Computed values

compound & space group & case & measured & functional & remark & result \\
\hline
Zn$_{4}$Mg$_{5}$ & I4/mmm, No. 139 & (100)-oriented surface, 17.5 Å thick film & - & BEEF-vdW & - & DOS near E$_{F}$ (about ±0.2 eV) 0.399 states/eV per atom \\
In$_{5}$PtY$_{3}$ & P$\bar{6}$2m, No. 189 & (10$\bar{1}$0)-oriented surface, 12.8 Å thick film & - & DFT-PBEsol & - & electron work function 3.66 eV \\
Cr$_{2}$ZrBa$_{3}$O$_{9}$ & P$\bar{3}$m1, No. 164 & neutral vacant Cr site ($\mathrm{Vac_{Cr}}$), 30-site supercell & - & DFT-r2SCAN & - & mean outward displacement of first-shell atoms from the defect site 0.232 angstrom; largest atomic shift in the host crystal 0.322 angstrom \\
γ-GaSe & R3m & Ru substituting for Ga (site 2 of 2), 1 in 14 & - & MACE-MPA-0+D3(BJ) (machine-learned potential) & - & substitution energy E$_{sub}$ 2.56 eV \\
ordered Ga$_{0.6}$Al$_{0.4}$Sb & C2, No. 5 & (100)-oriented surface, 9.7 Å thick film & - & rev-vdW-DF2 & - & conduction band minimum below the vacuum level 4.32 eV \\
Ta4FeZn & P4/mcc & - & - & DFT-r2SCAN & - & DOS near E$_{F}$ (about ±0.4 eV) 0.976 states/eV per atom \\
BiInS$_{2}$ & C2/m, No. 12 & - & - & DFT-PBEsol & - & V/N 25.3 Å³/atom \\
Ga4N3P & R3m & - & - & rev-vdW-DF2 & - & DOS near E$_{F}$ (about ±0.4 eV) 0.058 states/eV per atom \\
beta-aluminum titanate & Cmcm, No. 63 & Cr substituting for Al ($\mathrm{Cr_{Al}}$), Cr doping level: 8.33% & - & r2SCAN+rVV10 & - & total spin magnetic moment of the cell 3 μB; largest local magnetic moment (spin contribution) 2.461 μB \\
Pt2NiZn & I4/mmm & (100) surface, 3.9 Å film & - & r2SCAN+SOC & - & γ$_{surf}$ 1.98 J/m2 \\
MnNbTaB$_{4}$ & Imm2, No. 44 & - & - & DFT-PBEsol & - & ΔH$_{f}$ -0.71 eV per atom \\
SrNiTeO6 & P312 & (11-20) surface, 5.0 Å film & - & DFT-HSE06 & - & conduction band minimum below the vacuum level 4.92 eV \\
Al$_{5}$Ni$_{2}$Co$_{2}$Ru & Amm2, No. 38 & (010)-oriented surface, 4.0 Å thick film & - & DFT-PBEsol & - & γ$_{surf}$ 2.30 J/m2 \\
ZnLaSi & P6$_{3}$/mmc, No. 194 & - & - & r2SCAN+SOC & - & DOS near E$_{F}$ (about ±0.4 eV) 0.564 states/eV per atom \\
V2Sn2S5Se3 & Pm & - & - & rVV10 & - & DOS near E$_{F}$ (about ±0.4 eV) 0.543 states/eV per atom; spin polarization around the Fermi energy 43.93 %; largest local magnetic moment (spin contribution) 0.878 μB \\
AlMn$_{8}$NbHf$_{2}$ & P3m1, No. 156 & Zr substituting for Hf ($\mathrm{Zr_{Hf}}$) (next to 3 Al, 12 Mn and 1 Nb), 1 out of 6 & - & DFT-PBEsol & - & DOS near E$_{F}$ (about ±0.4 eV) 1.226 states/eV per atom; spin polarization around the Fermi energy 2.69 %; total spin magnetic moment of the cell 2.243 μB; largest local magnetic moment (spin contribution) 0.512 μB \\
BaLa2Te4 & Cmcm & As substituting for Te (next to 2 Ba and 2 La), 1 in 16 & - & DFT-r2SCAN & - & total spin magnetic moment of the cell 1 μB; largest local magnetic moment (spin contribution) 0.571 μB \\
SrTe$_{2}$ & I4/mcm, No. 140 & neutral vacant Sr site ($\mathrm{Vac_{Sr}}$), 48-atom simulation cell, Te-rich chemical potentials & - & DFT-HSE06 & doubtful: it includes the strain energy of another functional's geometry & E$_{form}$ 0.99 eV \\
Ir$_{4}$WTa$_{3}$ & Pmmm, No. 47 & Pt substituting for Ir ($\mathrm{Pt_{Ir}}$) (next to 4 Ir, 6 Ta and 2 W), 1 out of 16 & - & r2SCAN+SOC & - & DOS near E$_{F}$ (about ±0.4 eV) 0.600 states/eV per atom \\
Sr$_{2}$H$_{3}$NO$_{6}$ & P$\bar{6}$2m, No. 189 & - & - & sX-LDA & - & calculated maximum gap around the Fermi energy 4.694 eV; calculated HOMO-LUMO energy gap ΔE$_{HL}$ 4.694 eV \\
ordered Mg$_{2}$PdGa$_{0.5}$Al$_{0.5}$ & P$\bar{6}$m2, No. 187 & In substituting for Pd ($\mathrm{In_{Pd}}$) (next to 3 Al and 8 Mg), 1 out of 8 & - & SevenNet-0 (machine-learned potential) & - & substitution energy E$_{sub}$ 2.49 eV \\
InGa5AsSb5 & P3m1 & P substituting for Sb (site 1 of 5), 1 in 20 & - & r2SCAN+D3(BJ)-ATM+SOC & doubtful: it includes the strain energy of another functional's geometry & substitution energy E$_{sub}$ -0.15 eV \\
ilmenite-type TiSnO$_{3}$ & - & ultrathin sheet, 2-layer slab & bulk TiSnO3 (R-3): band gap = 1.82 eV (powder, diffuse reflectance) & DFT (LDA) & - & calculated electronic band gap 1.32 eV \\
GaAuLa$_{6}$ & C2/m, No. 12 & Li substituting for Au ($\mathrm{Li_{Au}}$), 1 out of 4 & - & DFT-HSE06 & doubtful: the cells may differ in a second way, such as a distortion that only some of them made, so their differences needn't come from the stated change & DOS near E$_{F}$ (about ±0.4 eV) 1.019 states/eV per atom \\
SnRhIrHf & I$\bar{4}$m2, No. 119 & neutral vacant Ir site ($\mathrm{Vac_{Ir}}$), 32-site supercell & - & OFR2 & doubtful: the average over energy may be far from the value at the Fermi level itself, and can even change the other way & DOS near E$_{F}$ (about ±0.4 eV) 0.339 states/eV per atom \\
NaCsTe & P4/nmm, No. 129 & (100)-oriented surface, 10.5 Å thick film & - & DFT (LDA) & - & conduction band minimum below the vacuum level 2.15 eV \\
Ta5Nb2MoC8 & C2/m & V substituting for Nb, 1 in 4 & - & MACE-MPA-0 (machine-learned potential) & - & substitution energy E$_{sub}$ 0.20 eV \\
Al$_{3}$NiCoIr & Amm2, No. 38 & - & - & DFT-PBEsol & - & ΔH$_{f}$ -0.71 eV per atom \\
AlInMgTe$_{4}$ & I$\bar{4}$, No. 82 & Ti substituting for In ($\mathrm{Ti_{In}}$), 1 out of 5 & - & TASK & - & total spin magnetic moment of the cell 1 μB; largest local magnetic moment (spin contribution) 1.094 μB \\
Ni$_{2}$Co$_{10}$RhIr & Pm, No. 6 & - & - & DFT-r2SCAN & - & magnetic moment 1.50 Bohr magnetons per atom \\
ordered Sn$_{0.5}$Ge$_{0.5}$N & Ima2, No. 46 & - & - & DFT-HSE06 & - & directionally averaged hole effective mass (harmonic mean) 0.577 m_e \\
ordered CdSe$_{0.5}$Te$_{0.5}$ & P3m1, No. 156 & Zn substituting for Cd ($\mathrm{Zn_{Cd}}$) (next to 1 Se and 3 Te), 1 out of 16 & - & DFT-r2SCAN & - & length of lattice vector a 4.471 angstrom; cell length c 14.58 angstrom; mean dopant–neighbour distance over the 4 closest atoms 2.608 angstrom; change in average atomic volume -1.333 % \\